Computed values

| crystal | space group | functional | result | observed |
|---|---|---|---|---|
| Ra2HgWO6 | #225 | r2SCANh | calculated minimum direct band gap 4.01 eV; calculated density 10.00 g/cm³; formation energy ΔE_cp relative to the most competing phases 34 meV atom⁻¹ | - |
| K2Mn2FeS4 | #37 | DFT-PBE | calculated density 3.12 g/cm³; cohesion energy 3.83 eV atom⁻¹ | - |
| NaPd2H2 | R-3m | DFT-r2SCAN | total magnetic moment per atom 0.00 μB/atom | - |
| SrZnSb2 | #62 | DFT-PBE | formation energy per atom -0.57 eV atom⁻¹ | - |
| BaAg2O4 | #69 | DFT-r2SCAN | total magnetic moment per atom 0.00 μB/atom | - |
| Ni11Ga9 | P4/m | DFT-r2SCAN | calculated density 8.96 g/cm³; formation energy ΔE_cp relative to the most competing phases 48 meV atom⁻¹; cohesion energy 4.18 eV atom⁻¹; DOS at E_F 0.57 per eV per atom | - |
| RbAuO2 | #63 | DFT-PBE | mean atomic volume 23.1 A^3/atom | volume 20.89 Å³/atom (diffraction) |
| CuVF6 | #2 | r2SCAN+U | highest magnetic moment on any atom 0.78 μB; μ_0M_s 0.00 T; energy by which FM order is favored over the best competing order -26 meV per magnetic atom | - |
| YPtGa | #62 | DFT-r2SCAN | calculated density 10.07 g/cm³; formation energy ΔE_cp relative to the most competing phases -76 meV atom⁻¹; cohesion energy 5.42 eV atom⁻¹; DOS at E_F 0.52 per eV per atom | - |
| TaNbB2 | #26 | DFT-PBE | total magnetic moment per atom 0.00 μB/atom | - |
| Li5AlS4 | #11 | DFT-r2SCAN | calculated density 1.89 g/cm³; formation energy ΔE_cp relative to the most competing phases 6 meV atom⁻¹; cohesion energy 3.82 eV atom⁻¹ | - |
| TaMo2Ge3Si3 | #129 | DFT-PBE | calculated density 8.41 g/cm³; formation energy ΔE_cp relative to the most competing phases 37 meV atom⁻¹; cohesion energy 5.38 eV atom⁻¹; DOS at E_F 0.16 per eV per atom | - |